Simulation summary

Calculations on GdScS3 (space group Pnma) with DFT (PBE) yield a volume per atom of 21.7 Å³ per atom. In experiments on it, the volume is 21.24 Å³/atom (diffraction). With r2SCANh, we obtain for orthorhombic BaEr2O5Zn (space group Pnma, no. 62) a volume per atom of 13.4 Å³ per atom. Experimentally, BaEr2O5Zn (Pnma) has a volume of 13.61 Å³/atom (diffraction). Calculations on orthorhombic O3SrZr (space group Pnma, no. 62) with PBE0 yield a volume per atom of 13.8 Å³ per atom. Measurements on O3SrZr (Pnma) find a volume of 13.79 Å³/atom (diffraction). With revPBE+D3, we obtain for chromite (Cr2FeO4) (remark: D3 may have made this false) a volume per atom of 10.3 Å³ per atom. When it is measured, the volume is 10.50 Å³/atom (diffraction). Calculations on cubic Na2O (space group Fm-3m, no. 225) with BLYP yield a volume per atom of 14.7 Å³ per atom. In experiments on it, the volume is 14.25 Å³/atom (diffraction). With revPBE+D3, we obtain for tetragonal B4La (space group P4/mbm, no. 127) a volume per atom of 10.8 Å³ per atom. Measurements on B4La (P4/mbm) find a volume of 11.21 Å³/atom (diffraction). With RPBE, we obtain for orthorhombic Au3Y (space group Pmmn, no. 59) a volume per atom of 20.9 Å³ per atom. Calculations on spinel Ni3S4 with BEEF-vdW yield a volume per atom of 15.5 Å³ per atom. In experiments on Ni3S4 (Fd-3m), the volume is 15.10 Å³/atom (diffraction). Calculations on orthorhombic Ba3Se7Th (space group Imm2, no. 44) with r2SCAN0 yield a volume per atom of 32.0 Å³ per atom. Calculations on Eu2O2(SO4) (space group C2/c) with PBE0 yield a volume per atom of 12.4 Å³ per atom. Experiment gives it a volume of 12.36 Å³/atom (diffraction). Calculations on spinel CdCr2Se4 (space group Fd-3m) with SCAN yield a volume per atom of 22.4 Å³ per atom. When it is measured, the volume is 22.12 Å³/atom (diffraction). With r2SCAN0, we obtain for C15 Ir2Sc (space group Fd-3m, no. 227) a volume per atom of 16.3 Å³ per atom. As measured, Ir2Sc (Fd-3m) has a volume of 16.53 Å³/atom (diffraction).